DFT results

Calculations on Zr2HfCN2 (I4mm) with SevenNet-0 (machine-learned potential) yield an elastic stiffness c44 of 94.71 GPa.

With PET-OMat-S (machine-learned potential), we obtain for BiNi2Y2Sb (R3m) an elastic stiffness c44 of 60.32 GPa.

Calculations on ordered Ga0.5Al0.5P (P-4m2) with PET-OMat-S (machine-learned potential) yield an elastic stiffness c44 of 61.56 GPa, a ν (Hill average) of 0.243, a polycrystalline longitudinal elastic wave velocity vl of 6.727 km s⁻¹, an aggregate shear-wave velocity VS of 3.918 km s⁻¹ and a Debye temperature from elastic constants of 470.0 K.

Calculations on AgYF4 (R-3m) with SevenNet-l3i5 (machine-learned potential) yield an elastic stiffness c44 of 9.82 GPa, a ν (Hill average) of 0.370, a polycrystalline longitudinal elastic wave velocity vl of 4.352 km s⁻¹, an aggregate shear-wave velocity VS of 1.977 km s⁻¹ and a Debye temperature from elastic constants of 266.1 K.

Measurements on SnO2 (P42/mnm) find a Poisson's ratio of 0.291 (polycrystal, 293 K), a transverse speed of sound of 3.809 km/s (single crystal, Voigt-Reuss-Hill average of ultrasonic elastic constants) and a Debye temperature of 570 K. Measurements on SnO2 (rutile, P42/mnm) find a longitudinal speed of sound of 7.14 km/s (polycrystal). Calculations on stannic oxide (P3121) with MACE-MPA-0 (machine-learned potential) yield an elastic stiffness c44 of 5.05 GPa, a ν (Hill average) of 0.176, a polycrystalline longitudinal elastic wave velocity vl of 1.619 km s⁻¹, an aggregate shear-wave velocity VS of 1.016 km s⁻¹ and a Debye temperature from elastic constants of 124.0 K.

With PET-OMAD-S+D3(BJ) (machine-learned potential), we obtain for SnMg4Si3N8 (P3m1) an elastic stiffness c44 of 63.88 GPa, a maximum zone-centre phonon frequency ω_max of the modelled cell of 1012 cm^-1, a ΔH_mix relative to MgSiN2 (P3m1) and MgSnN2 (P3m1) of -2.856 meV per atom, a ν (Hill average) of 0.284, a polycrystalline longitudinal elastic wave velocity vl of 8.243 km s⁻¹ and an aggregate shear-wave velocity VS of 4.525 km s⁻¹.

Calculations on Zr3CN2 (P-3m1) with PET-MAD-S 1.6 (machine-learned potential) yield an elastic stiffness c44 of 169.2 GPa.

Calculations on Al2GaN2As (I-4m2) with PET-OMat-S (machine-learned potential) yield an elastic stiffness c44 of 80.98 GPa, a ν (Hill average) of 0.304, an empirical Vickers hardness estimate of 8.118 GPa, a polycrystalline longitudinal elastic wave velocity vl of 6.628 km s⁻¹, an aggregate shear-wave velocity VS of 3.519 km s⁻¹ and a Debye temperature from elastic constants of 480.7 K.